SrZn(CO3)2 (space group P-4n2) by DFT (r2SCAN) (remark: without LO-TO splitting) → highest phonon wavenumber at q = 0 (without LO–TO splitting) 1637 cm^-1
Be1 Mn2 Ti1 (space group No. 225) by DFT (r2SCAN) → misfit strain for the best simple symmetry-preserving match to GaAs(111) 2.4 %
SrFe2As2 (space group I4/mmm) by DFT (r2SCAN) → V/N 20.0 Å³ per atom; vs expt.: volume 19.04 Å³/atom (diffraction)
Cr1 O1 (space group No. 123) by DFT (r2SCAN) → enthalpy of formation -1.77 eV/atom